Simulation summary

r²SCAN+U run on Mn2O6ReTi in R3, rhombohedral finished: density = 6.54 g/cm³
r2SCAN meta-GGA run on LiMn2Ge in P4/mmm finished: density = 5.45 g/cm³, atomization energy per atom = 3.16 eV per atom, electronic density of states at the Fermi level N(E_F) = 0.47 per eV per atom
r2SCAN meta-GGA run on B2Be2N5P in C2, monoclinic finished: formation energy from the elements = -1.1 eV per atom
r2SCAN meta-GGA run on Mg2P2O7·2H2O in C2, monoclinic finished: high-frequency dielectric constant ε_∞ (r2SCAN) = 2.54
r²SCAN+U run on iron(II) diphosphate (Fe2P2O7) in P2_1/c, monoclinic finished: density = 3.89 g/cm³, energy relative to competing phases = -19 meV/atom
DFT (PBE) run on Cs8S3 in Pm-3m, cubic finished: net spin moment = 0.0 μB/atom
r2SCAN meta-GGA run on Rh2Si2U in I4/mmm, tetragonal finished: atomic volume = 16 Å3/atom [lab value: volume 16.10 Å³/atom (diffraction)]
r2SCAN meta-GGA run on Na2FeCuAs2 in P-4m2 finished: shear modulus of elasticity = 30 GPa, elastic modulus (E) = 74 GPa
r²SCAN+U run on CdCs2F6V in Fm-3m, cubic finished: bulk modulus = 70 GPa
r2SCAN meta-GGA run on manganese monophosphide (MnP) in Fm-3m, cubic finished: net spin moment = 1.9 μB/atom [lab value: MnP (Pnma): saturation moment per atom 0.6 μB]
r2SCAN meta-GGA run on LaPt2Sn2 in C2/m finished: net spin moment = 0.0 μB/atom
r2SCAN meta-GGA run on Y2C2Te in C2/m finished: atomic volume = 20 Å3/atom
r²SCAN+U run on CoFe3O10V2 in C2, monoclinic finished: atomic volume = 12 Å3/atom
DFT (HSE06) run on CdVF4 in P21/c, start: HSE06 finished: E_g (HSE06 starting point for G₀W₀) = 1.47 eV
r2SCAN meta-GGA run on Al2O7Si2 in C2/m, monoclinic finished: formation energy from the elements = -3.1 eV per atom [lab value: Al2O7Si2 (phase not stated): formation enthalpy -767.5 kcal/mol (298 K)]
r²SCAN+rVV10 run on chromium(III) oxide chloride (CrOCl) in Pmmn, orthorhombic finished: shear modulus of elasticity = 35.7 GPa, elastic modulus (E) = 86.6 GPa